DFT results

With r²SCAN+rVV10, we obtain for the (105) surface of SrBi2Ta2O9 (I4/mmm) an ionization energy of 6.60 eV.
With DFT-r2SCAN, we obtain for lithium zinc tin telluride (Li2ZnSnTe4) (I-42m, No. 121) a lattice thermal conductivity along a at 300 K by the Boltzmann equation in r2SCAN of 8.01 W/(m K), a lattice thermal conductivity along b at 300 K by the Boltzmann equation in r2SCAN of 8.01 W/(m K), a lattice thermal conductivity along c at 300 K by the Boltzmann equation in r2SCAN of 3.75 W/(m K), a free path beyond which half of the heat is carried at 300 K by the Boltzmann equation in r2SCAN of 75.3 nm, a mean lattice thermal conductivity with one isotope of each element at 300 K by the Boltzmann equation in r2SCAN of 6.81 W/(m K) and a share of the heat-carrying phonons' scattering that is by four-phonon collisions at 300 K by the Boltzmann equation in r2SCAN of 21.0 %.
With DFT-r2SCAN, we obtain for Hf8ON2 (C2/m, No. 12) a formation energy of -1.28 eV/atom.
Calculations on Al5As3Se3 (Pmm2, No. 25) with HSE06, on the structure from r²SCAN+rVV10, of the electrons alone, at long wavelengths yield a birefringence in HSE06 of 0.021 and a refractive index in HSE06 of 2.568.
With r²SCAN with the coupling to phonons, we obtain for Ti8ON3 (P2/m) (spin-orbit: if heavy) a Sommerfeld coefficient γ in r2SCAN, with any correction for spin-orbit coupling of 14.07 mJ/(mol K²).
With r²SCAN+rVV10, we obtain for Cs2Mg3SnP4 (Cm) a net magnetic moment of 0.00 μB/atom.
With r²SCAN+rVV10, we obtain for Cu2BeSiTe4 (I-4, No. 82) (temperature: 300, grain: 20) a lattice thermal conductivity along c at 300 K by the Boltzmann equation in r2SCAN of 12.34 W/(m K).
With DFT-r2SCAN, we obtain for Y2Mo2Si2C (C2/m, No. 12) a density of 5.91 g/cm³, an energy above competing phases of -50 meV/atom, a cohesive energy of 5.87 eV/atom and a states at Fermi level of 0.24 per eV per atom.
Calculations on Mn3Al2Ge (Cmmm) with DFT-r2SCAN yield a net magnetic moment of 0.00 μB/atom.
With DFT-HSE06, we obtain for magnesium mercury telluride (MgHg4Te5) (I-4, No. 82) a volume of 35.0 Å³/atom.
Calculations on Zn2GeTe4 (I-42m, No. 121) with DFT-HSE06 yield a volume of 31.4 Å³/atom.
Calculations on Sc2NiS (Cmcm) with DFT-r2SCAN yield a net magnetic moment of 0.00 μB/atom.
Calculations on bismuth indium selenide (Bi2InSe4) (R-3m, No. 166) with r²SCAN+rVV10 yield a shear modulus of 13 GPa and a Young's modulus of 34 GPa.
Calculations on MgO2 (Pa-3) with DFT-HSE06 yield a computed band gap of 6.35 eV. In experiments on MgO2 (Pa-3), the optical gap is 4.41 eV (nanostructure, UV-Vis absorption).
Calculations on Ca3Si2P4 (P2_1/c, No. 14) with r²SCAN+rVV10 yield a bulk modulus of 64 GPa.
With r²SCAN+U, we obtain for MgCoTi(AsO4)3 (R3c) a density of 3.84 g/cm³ and an energy above competing phases of 46 meV/atom.
Calculations on NiPd2Te2 (Ibam) with DFT-PBEsol yield a net magnetic moment of 0.00 μB/atom.
With DFT-r2SCAN, we obtain for OsSbSe (P21/c) a formation energy of -0.24 eV/atom.
With DFT-PBEsol, we obtain for the (111) surface plane of niobium germanide (Nb5Ge4) (Pnma, No. 62) a work function of 4.39 eV.
Calculations on LaCoN3 (P21/c) (temperature: 300) with Boltzmann equation in the hybrid HSE06 yield a mean width of the phonons, as a share of their frequency, at 300 K by the Boltzmann equation in HSE06 of 3.61 % and a share of the lattice thermal conductivity that is tunnelling between modes at 300 K by the Boltzmann equation in HSE06 of 11.40 %.
With DFT-r2SCAN, we obtain for CaYAlSiO6 (Pc) a density of 4.79 g/cm³, an energy above competing phases of 115 meV/atom and a cohesive energy of 6.51 eV/atom.
Calculations on Sb8Te3 (R-3m, No. 166) with r²SCAN+D4 yield a volume of 31.8 Å³/atom.
With DFT-r2SCAN, we obtain for indium gallium oxide (In3GaO6) (R-3, No. 148) (no spin) a volume of 12.2 Å³/atom.
With DFT-r2SCAN, we obtain for HfTa2C3 (P-3m1) a density of 13.85 g/cm³, an energy above competing phases of -2 meV/atom, a cohesive energy of 8.36 eV/atom and a states at Fermi level of 0.24 per eV per atom.
Calculations on yttrium scandium gallium oxide (Y2Sc2Ga2O) (I4/mmm, No. 139) with DFT-HSE06 yield a volume of 20.4 Å³/atom.
Calculations on AgCuHgSiTe4 (I-4, No. 82) with DFT-HSE06 yield a computed band gap of 0.67 eV.
With DFT-r2SCAN, we obtain for ThSi2-type YSi2 (I41/amd) a net magnetic moment of 0.00 μB/atom.
With Meep, on PBEsol, we obtain for ZrAuGa (P-6m2) (gap: HSE06, wavelength: 193, period: 100, width: 30, height: 150) a wire-grid extinction ratio at 193 nm of 19.1 dB and a wire-grid transmittance at 193 nm of 34 %.
With DFT-HSE06, we obtain for pseudobrookite Sc2TiO5 a computed band gap of 4.99 eV.
With r²SCAN with independent particles and HSE06's gap, at 589 nm, we obtain for LiBiSi2O6 (C2/c, No. 15) a birefringence at 589 nm, if that lies below the direct gap of 0.085 and a refractive index at 589 nm, if that lies below the direct gap of 1.86.
Calculations on ZrAl4C4 (P-3m1) with DFT-r2SCAN yield a mean linear thermal expansion at 300 K in the full quasi-harmonic approximation by r2SCAN of 6.3 10⁻⁶/K and a share of the positive part of the expansion at 300 K that modes with a negative Grüneisen parameter cancel, by r2SCAN of 0.00 %.
With DFT-HSE06, we obtain for rubidium copper tin telluride (Rb2Cu2SnTe4) (Fmm2, No. 42) a lattice thermal conductivity in its best direction at 300 K by the Boltzmann equation in HSE06 of 0.89 W/(m K).